Cs₂SnTe₃ [#64] by r2SCAN+rVV10 → bulk elastic modulus 16 GPa
Ti₁₃W₂O₃₂ [#5] by r2SCAN+rVV10 → bulk elastic modulus 140 GPa
KNi2Si2F [I4/mmm] by r²SCAN → bulk elastic modulus 66 GPa
GdPd₁₅Se₃₁Cl [#1] by r2SCAN+rVV10 → bulk elastic modulus 41 GPa
Cd₉Te₇Se₂ [#216] by r2SCAN+rVV10 → bulk elastic modulus 38 GPa
RuPtSn₂ [#164] by r²SCAN → bulk elastic modulus 150 GPa
Ni₅Al₂O₈ [#71] by r2SCAN+U → bulk elastic modulus 199 GPa
CsLiPt₈Cd₂In₁₃ [#129] by r2SCAN+rVV10 → bulk elastic modulus 73 GPa
SrLa₂O₄ [#122] by r²SCAN → bulk elastic modulus 106 GPa
BiAl₂S₄ [#126] by r²SCAN → bulk elastic modulus 25 GPa
AgGeTeO₆ [#5] by r²SCAN → bulk elastic modulus 122 GPa
LiLa₃SnTe₃ [#11] by r²SCAN → bulk elastic modulus 37 GPa
Fe10Pd17Al3 [Cmm2] by r²SCAN → bulk elastic modulus 172 GPa
Ti₂Si₃S [#63] by r²SCAN → bulk elastic modulus 138 GPa
LiHgAl₃Si₃O₁₂ [#2] by r²SCAN → bulk elastic modulus 139 GPa
HfMo₆S₁₄I₄Br₂Cl₆ [#12] by r2SCAN+D4 → bulk elastic modulus 16 GPa
BaMoO₄ (barium molybdate(VI)) [#230] by r2SCAN+U+rVV10 → bulk elastic modulus 41 GPa [measured: BaMoO4 (scheelite, I41/a): bulk modulus 56 GPa (high-pressure synchrotron powder X-ray diffraction)]
CoNi₃Pt₂ [#6] by r²SCAN → bulk elastic modulus 213 GPa
LiGdGe₃₀Te₂₄Se₈ [#8] by r2SCAN+rVV10 → bulk elastic modulus 39 GPa
Zr₄Ge₄Sb₃As [#99] by r²SCAN → bulk elastic modulus 107 GPa
Hf₆Ag₂Hg₄N₃ [#12] by r²SCAN → bulk elastic modulus 133 GPa
Sm₄RhSn₄ [#12] by GGA-PBEsol → bulk elastic modulus 79 GPa
TlBi₆FeGe₄Te₁₈ [#164] by r2SCAN+rVV10 → bulk elastic modulus 18 GPa
Ti3C2N [P-3m1] by r²SCAN → bulk elastic modulus 274 GPa
Al7Zr18N12 [Pmma] by GGA-PBEsol → bulk elastic modulus 181 GPa
Sr3Nb6F20 [P-3c1] by r²SCAN → bulk elastic modulus 40 GPa
HfCo₁₅Ga₁₆ [#225] by r²SCAN → bulk elastic modulus 173 GPa
Be₂(BO₃)F [#167] by r²SCAN → bulk elastic modulus 132 GPa
MgAlB₄ [#191] by r2SCAN+rVV10 → bulk elastic modulus 180 GPa
Mg₃Hf₅O₁₃ [#148] by r²SCAN → bulk elastic modulus 191 GPa
Ba40NbGeBi14O16 [I4/mmm] by r2SCAN+rVV10 → bulk elastic modulus 40 GPa
CaCrO₃ [#62] by r2SCAN+U → bulk elastic modulus 194 GPa [measured: bulk modulus 189 GPa (perovskite, 298 K, high-pressure x-ray diffraction)]